crystal, space group, method, remark, result, experiment
CuGdGe, P-6m2, r²SCAN, -, highest magnetic moment on any atom 7.15 Bohr magnetons; saturation magnetisation μ_0M_s 1.44 T; absolute value of the spin polarization at EF 11 %; ferromagnetic stabilization energy relative to the lowest competing magnetic order 31 meV per magnetic atom, -
B2CoF2O3, R32, r²SCAN+U+rVV10, -, highest magnetic moment on any atom 2.56 Bohr magnetons; saturation magnetisation μ_0M_s 0.00 T; ferromagnetic stabilization energy relative to the lowest competing magnetic order -7 meV per magnetic atom, -
CuNa2NiO4, P2/m, r²SCAN+U, the magnetic order is undecided, highest magnetic moment on any atom 1.00 Bohr magnetons; saturation magnetisation μ_0M_s 0.14 T; ferromagnetic stabilization energy relative to the lowest competing magnetic order 0.0 meV per magnetic atom, -
Ni9O8Cl2, R-3m, r²SCAN, the magnetic order is undecided, highest magnetic moment on any atom 1.58 Bohr magnetons; saturation magnetisation μ_0M_s 0.12 T; ferromagnetic stabilization energy relative to the lowest competing magnetic order -140 meV per magnetic atom, -
ILa2Os2, P6_3/mmc, r²SCAN+rVV10, -, highest magnetic moment on any atom 0.03 Bohr magnetons; saturation magnetisation μ_0M_s 0.02 T; absolute value of the spin polarization at EF 2 %, -
CrLiO4Tc, C222_1, r²SCAN+U, -, highest magnetic moment on any atom 2.41 Bohr magnetons; saturation magnetisation μ_0M_s 0.00 T; ferromagnetic stabilization energy relative to the lowest competing magnetic order -118 meV per magnetic atom, -
LaI2, P63/mmc, r²SCAN+rVV10, -, highest magnetic moment on any atom 0.37 Bohr magnetons; saturation magnetisation μ_0M_s 0.00 T; ferromagnetic stabilization energy relative to the lowest competing magnetic order -2 meV per magnetic atom, -
O9P2Pd3, C2/m, r²SCAN, the magnetic order is undecided, highest magnetic moment on any atom 0.22 Bohr magnetons; saturation magnetisation μ_0M_s 0.00 T; absolute value of the spin polarization at EF 42 %; ferromagnetic stabilization energy relative to the lowest competing magnetic order 3.3 meV per magnetic atom, -
F7FePb, Cmcm, r²SCAN+U, -, highest magnetic moment on any atom 4.07 Bohr magnetons; saturation magnetisation μ_0M_s 0.00 T; ferromagnetic stabilization energy relative to the lowest competing magnetic order -30.8 meV per magnetic atom, -
BaCrSe3, P6_3/mmc, GGA-PBE, -, highest magnetic moment on any atom 2.27 Bohr magnetons; saturation magnetisation μ_0M_s 0.00 T; absolute value of the spin polarization at EF 0.0 %; ferromagnetic stabilization energy relative to the lowest competing magnetic order -33 meV per magnetic atom, -
BaLaRu2O6, R32, r²SCAN, -, highest magnetic moment on any atom 0.87 Bohr magnetons; saturation magnetisation μ_0M_s 0.28 T; absolute value of the spin polarization at EF 100 %; ferromagnetic stabilization energy relative to the lowest competing magnetic order 15.2 meV per magnetic atom, -
FeI6Nb, C2, r²SCAN+U, the magnetic order is undecided, highest magnetic moment on any atom 3.60 Bohr magnetons; saturation magnetisation μ_0M_s 0.11 T; ferromagnetic stabilization energy relative to the lowest competing magnetic order -8 meV per magnetic atom, -
Na5Li3Fe2O10, P-1, r²SCAN+U, -, highest magnetic moment on any atom 2.57 Bohr magnetons; saturation magnetisation μ_0M_s 0.00 T; ferromagnetic stabilization energy relative to the lowest competing magnetic order -28 meV per magnetic atom, -
Fe(OH)3, Cc, r²SCAN+U+rVV10, -, highest magnetic moment on any atom 4.01 Bohr magnetons; saturation magnetisation μ_0M_s 0.00 T; ferromagnetic stabilization energy relative to the lowest competing magnetic order -152 meV per magnetic atom, -
Cl6CuFe, P-1, r²SCAN+U+rVV10, the magnetic order is undecided, highest magnetic moment on any atom 3.91 Bohr magnetons; saturation magnetisation μ_0M_s 0.20 T; absolute value of the spin polarization at EF 100 %; ferromagnetic stabilization energy relative to the lowest competing magnetic order -17 meV per magnetic atom, -
TlCr2Te4, Fd-3m, r²SCAN, -, highest magnetic moment on any atom 3.33 Bohr magnetons; saturation magnetisation μ_0M_s 0.34 T; absolute value of the spin polarization at EF 22 %; ferromagnetic stabilization energy relative to the lowest competing magnetic order 53 meV per magnetic atom, -
Al2La2Mg, Cmmm, r²SCAN, -, highest magnetic moment on any atom 0.03 Bohr magnetons; saturation magnetisation μ_0M_s 0.02 T; absolute value of the spin polarization at EF 15 %; ferromagnetic stabilization energy relative to the lowest competing magnetic order 0.3 meV per magnetic atom, -
Cu7O8, P-1, r²SCAN+rVV10, -, highest magnetic moment on any atom 0.55 Bohr magnetons; saturation magnetisation μ_0M_s 0.08 T; absolute value of the spin polarization at EF 42 %, -
KAgFeSe2, I-4m2, r²SCAN, -, highest magnetic moment on any atom 3.35 Bohr magnetons; saturation magnetisation μ_0M_s 0.00 T; ferromagnetic stabilization energy relative to the lowest competing magnetic order -10 meV per magnetic atom, -
Ac2MnNiO6, P4/mmm, r²SCAN+U, -, highest magnetic moment on any atom 2.91 Bohr magnetons; saturation magnetisation μ_0M_s 0.48 T; absolute value of the spin polarization at EF 100 %; ferromagnetic stabilization energy relative to the lowest competing magnetic order 14 meV per magnetic atom, -
BLaMnO4, Pnma, r²SCAN, -, highest magnetic moment on any atom 4.10 Bohr magnetons; saturation magnetisation μ_0M_s 0.00 T; ferromagnetic stabilization energy relative to the lowest competing magnetic order -14 meV per magnetic atom, -
LiFePO4, Pnma, r²SCAN+U, -, highest magnetic moment on any atom 3.46 Bohr magnetons; saturation magnetisation μ_0M_s 0.00 T; ferromagnetic stabilization energy relative to the lowest competing magnetic order -13 meV per magnetic atom, "ordered moment = 3.93 μB (olivine, single crystal, for Fe, 10 K, single-crystal neutron diffraction), saturation moment per atom = 0.6286 μB (orthorhombic olivine, single crystal, in a saturating field, 5 K, pulsed-field magnetization)"
FeSeCl8, Cm, r²SCAN+rVV10, -, highest magnetic moment on any atom 3.20 Bohr magnetons; saturation magnetisation μ_0M_s 0.00 T; ferromagnetic stabilization energy relative to the lowest competing magnetic order -2 meV per magnetic atom, -
MnP-type AsFe, -, r²SCAN, -, highest magnetic moment on any atom 2.02 Bohr magnetons; saturation magnetisation μ_0M_s 0.00 T; absolute value of the spin polarization at EF 0.0 %; ferromagnetic stabilization energy relative to the lowest competing magnetic order -148.4 meV per magnetic atom, "ordered moment = 0.5 μB (MnP type, for Fe, double helix magnetic order)"